Calculated properties

rock salt ClLi (No. 225), +4.5% biaxial strain in the (110) plane by r2SCAN (remark: without LO-TO splitting) => highest optical phonon frequency at Γ 172 cm⁻¹; vs measured: ClLi (Fm-3m): highest zone-centre phonon = 201 cm⁻¹ (film, far-infrared transmission)
tetragonal ordered MgS0.5Se0.5 (No. 123), +1.5% uniaxial strain along [110], other dimensions held by HSE06@PBE => computed minimum direct band gap 3.155 eV
orthorhombic AuBrCuI (No. 25) by vdW-DF-cx => min. optical phonon freq. at Γ (imag. as negative) -30.42 cm⁻¹
cubic Ba2O6TiZr (No. 225) by PBE => mean atomic volume 14.0 Å3/atom
CsCl-type AuLi by PBEsol => density ρ 11.80 g/cc, ⟨dNN⟩ 2.651 Å, a-axis length 3.061 Å, average distance from the Li site to its 8 nearest neighbors 2.651 Å
TaW (Cmmm), -2.25% uniaxial strain along [001], other dimensions held by PBEsol => density of states within about 0.2 eV of the Fermi energy 0.706 states/eV per atom, average band velocity magnitude at EF 6.708 10⁵ m/s, strain energy per atom 10.46 meV atom⁻¹, uniaxial normal stress (compression negative) -9.362 GPa
tetragonal In3P2Sb (No. 119) by SevenNet-l3i5 (machine-learned potential) => c44 27.97 GPa, isotropic Poisson ratio (VRH) 0.283, theoretical Vickers hardness (Hv, empirical model) 3.589 GPa, polycrystalline longitudinal sound velocity 3.993 km/s, vt (polycrystal) 2.196 km/s, elastic-constant Debye temperature TD 235.4 K
ZrGa2-type Al2Ti, -2.4% biaxial strain in the (001) plane by EAM (force field) => mean atomic volume 16.2 Å3/atom; vs measured: unstrained Al2Ti (Cmmm): volume = 16.09 Å³/atom (diffraction)
rhombohedral BiP (No. 160) by PET-OMAD-S (machine-learned potential) => mean atomic volume 24.9 Å3/atom
Be12Ta (I4/mmm) by LAK => density of states within about 0.4 eV of the Fermi energy 0.165 states/eV per atom
orthorhombic O6PbSrZr2 (No. 25) by PBE => computed Eg 3.33 eV
3R-WS2 (R3m), +1% uniaxial strain along [0001] by PBE+D3(BJ) => reciprocal of the direction-averaged inverse hole effective mass 0.653 m_e, strain energy per atom 0.216 meV atom⁻¹, uniaxial normal stress (compression negative) 0.539 GPa; vs measured: WS2 (single layer, P63/mmc): hole mass = 0.4 m_e (monolayer, film, 110 K, ARPES)
orthorhombic ordered Ge0.5Si0.5O2 (No. 65), -1.5% uniaxial strain along [100] by PET-MAD-S 1.6+D3(BJ) (machine-learned potential) => strain energy per atom 3.129 meV atom⁻¹, uniaxial normal stress (compression negative) -8.064 GPa
cubic CuTa (No. 221) by PBEsol => mean atomic volume 14.6 Å3/atom
ZrNb3C4 (R-3m), -3% biaxial strain in the (0001) plane by PBE => a-axis length 3.110 Å, c 32.09 Å, density ρ 7.747 g/cc, ⟨dNN⟩ 2.228 Å, min. Nb–1NN distance 2.215 Å, maximum first-shell bond length around niobium 2.224 Å
CrNbN2 (R-3m) by PBE => computed Eg 0.00 eV
chalcopyrite MgSiN2 (I-42d) by PBE => computed minimum direct band gap 3.709 eV; vs measured: MgSiN2 (Pna21): smallest direct gap = 6.35 eV (film, optical transmittance)
AgAu2Sn (F-43m) by SCAN => E_f 0.01 eV atom⁻¹
trigonal CdTe3Zn2 (No. 156) by LDA => c33 93.92 GPa, c44 18.42 GPa
hexagonal CaCdIn10 (No. 191) by PBE => density of states within about 0.4 eV of the Fermi energy 0.513 states/eV per atom
rhombohedral B2MnO6V (No. 148), +2.25% shear strain between [11-20] and [1-100] by PBEsol => computed Eg 0.00 eV
L10 NiPt by PBE (remark: doubtful) => mean atomic volume 13.4 Å3/atom
orthorhombic Cs2LiO4V (No. 36) by PBEsol => maximum first-shell bond length around lithium 2.058 Å
rhombohedral Al2BiLaO6 (No. 155) by MACE-MPA-0 (machine-learned potential) (remark: without LO-TO splitting) => highest optical phonon frequency at Γ 706 cm⁻¹
3C-SiC (F-43m) by PBEsol => mean atomic volume 10.4 Å3/atom; vs measured: volume = 10.35 Å³/atom (diffraction)
tetragonal CeO2 (No. 136) by PBEsol => ΔE vs. fluorite phase 178.5 meV atom⁻¹
monoclinic N3Na (No. 12), at 6 GPa by PBEsol => a-axis length 5.582 Å, cell length b 3.462 Å, c 4.909 Å, density ρ 2.303 g/cc, ⟨dNN⟩ 1.466 Å, min. Na–1NN distance 2.333 Å; vs measured: N3Na (C2/m): a = 6.211, b = 3.658, c = 5.323 Å (on the paper's own axes); N3Na (F5_1, trigonal, R-3m) at ambient pressure: density = 1.846 g/cm³
zinc blende BP (No. 216), +2.25% biaxial strain in the (001) plane, other dimensions held by r2SCAN+D3(BJ)-ATM (remark: without LO-TO splitting) => highest optical phonon frequency at Γ 792 cm⁻¹; vs measured: unstrained BP (zinc blende, F-43m): highest zone-centre phonon = 794 cm⁻¹ (300 K, Raman scattering)
PdAu (R-3m), -0.5% biaxial strain in the (0001) plane by vdW-DF-cx => density of states within about 0.2 eV of the Fermi energy 0.603 states/eV per atom, average band velocity magnitude at EF 5.410 10⁵ m/s, strain energy per atom 0.659 meV atom⁻¹, average in-plane stress (tensile positive) -1.337 GPa
Se6Sn2V, two-dimensional crystal by PBE => workfunction 5.62 eV
Hf2ZrNiSi4 (Pm), -1% uniaxial strain along [010] by r2SCAN => mean atomic volume 16.3 Å3/atom
anatase TiO2 (I41/amd), +2% uniaxial strain along [110] by PBE => mean atomic volume 11.8 Å3/atom; vs measured: unstrained TiO2 (I41/amd): volume = 11.35 Å³/atom (298 K, diffraction)